Q: What does LDA give for tetragonal IrTa [I4_1/amd]?
A: The electronic DOS in a window of about ±0.2 eV centered on the Fermi energy is 0.592 states/eV per atom and the average Fermi velocity is 4.843 10⁵ m/s.

Task: estimate the LDA result for Pb substituting for Sc (next to 5 Bi and 1 Sb) in Sc4SbBi3 [P2/c] (4.17% Pb).
Answer: electronic DOS in a window of about ±0.4 eV centered on the Fermi energy 0.230 states/eV per atom

Task: estimate the PBEsol result for half-Heusler PtSbTm.
Answer: lattice constant a 6.522 Å, crystallographic density Dx 11.63 g/cc, mean nearest-neighbor separation 2.824 Å and closest atom–atom distance 2.824 Å

Q: What does PBEsol give for the (101) surface of Ru2ZnAl3 [P4/mmm] (11.7 Å film)?
A: The electronic DOS in a window of about ±0.2 eV centered on the Fermi energy is 0.356 states/eV per atom.

Q: What does PBEsol give for the neutral point defect V(Rh) (site 2 of 3) in tetragonal MnRh5 [P4/mmm] (48-atom cell, Mn-rich)?
A: The formation energy is 1.9 eV.

Task: estimate the PBEsol+D3(BJ) result for a nanosheet of GeS2Se4Sn2.
Answer: E_vac − E_CBM 5.4 eV

Task: estimate the r2SCAN+SOC result for the (0001) surface of Au7In6Sb2 [P-3m1] (18.7 Å film).
Answer: E_vac − EF 4.0 eV

Task: estimate the SOGGA result for a (001) film of ZrMnGe (about 14 Å thick (on the ordered crystal's own axes), with Hf for the outermost Zr).
Answer: theoretical electronic band gap 0.0 eV

Q: What does MS1 give for the neutral point defect V(Si) (3-fold site) in orthorhombic C5GeSi6 [C222] (48-atom cell, from the pure elements) (remark: doubtful: it includes the strain energy of another functional's geometry)?
A: The formation energy is 1.2 eV.

In the lab, GeSb4Te7 (amorphous) shows an optical gap of 0.5 eV (film, optical transmission).
Task: estimate the HSE06 result for Sc substituting for Sb (site 1 of 2) in hexagonal GeSb4Te7 [P-3m1] (1 in 12).
Answer: theoretical maximum gap around the Fermi energy 0.751 eV and theoretical electronic gap between occupied and empty levels 0.751 eV

Task: estimate the r²SCAN result for the point defect Zn(Cd) in tetragonal Cd2Se4Sn [I-42m] (1 in 10).
Answer: lattice constant a 6.057 Å, c-axis length 11.28 Å, doped-site bond distance d_avg, averaged over the 4 nearest neighbours 2.475 Å and relative change in mean atomic volume -1.546 %

Task: estimate the PBEsol result for the (101) facet of tetragonal Br4CoCu2 [I-42m] (9.9 Å film).
Answer: maximum local spin moment 2.237 μB

Q: What does PET-OMat-S (machine-learned potential) give for trigonal Al3Cu2Rh [P-3m1]?
A: The compression modulus is 141 GPa.

Task: estimate the r²SCAN result for the point defect Ga(Zn) (site 3 of 3) in monoclinic BrI2PZn3 [Pm] (1 in 12).
Answer: net magnetic moment of the simulation cell (spin only) 1 μB and maximum local spin moment 0.241 μB

Q: What does r2SCAN+SOC give for the (100) facet of tetragonal Cs2SnTe4Zn [I-42m] (9.0 Å film)?
A: The ionization potential is 5.2 eV.

Q: What does PBEsol give for the (100) facet of tetragonal Al2AsBP2 [I-4m2] (3.6 Å film)?
A: The ionization potential is 5.0 eV.

Q: What does r²SCAN give for the point defect Hf(Ti) (next to 12 Mn and 4 Ti) in trigonal GaMn8Ti3 [P3m1] (1 in 9)?
A: The electronic DOS in a window of about ±0.4 eV centered on the Fermi energy is 1.048 states/eV per atom.

Task: estimate the PET-OMat-S (machine-learned potential) result for orthorhombic ordered Al2Te0.5S2.5 [Imm2].
Answer: compression modulus 29 GPa

Task: estimate the PBEsol result for the (11-20) facet of trigonal BaO6RuV [P312] (10.2 Å film) (remark: not the ground state).
Answer: E_vac − E_CBM 5.0 eV

Q: What does HSE06 give for Ga6As5Sb [Pm]?
A: The theoretical maximum gap around the Fermi energy is 0.801 eV and the theoretical electronic gap between occupied and empty levels is 0.801 eV.

Task: estimate the PBEsol+DMFT result for trigonal Cl6LiRb2Ti [P-3m1].
Answer: largest paramagnetic-state d-shell local moment at long times 0.994 μB and largest unscreened (instantaneous) d-shell local moment 1.390 μB

Experimentally, bulk MgF2 (P42/mnm) has a band gap of 12.4 eV (reflectance).
Task: estimate the HSE06 result for the (010) surface of MgF2 [Pbcn] (11.1 Å film).
Answer: theoretical lowest direct bandgap 8.649 eV

Task: estimate the SevenNet-l3i5 (machine-learned potential) result for the point defect Pb(Sn) in orthorhombic Pd2Sn [Pnma] (1 in 8).
Answer: substitutional energy 0.8 eV

Q: What does HSE06 give for the point defect Lu(K) in rhombohedral perovskite KNbO3 (1 in 7)?
A: The theoretical maximum gap around the Fermi energy is 3.158 eV and the theoretical electronic gap between occupied and empty levels is 0.000 eV.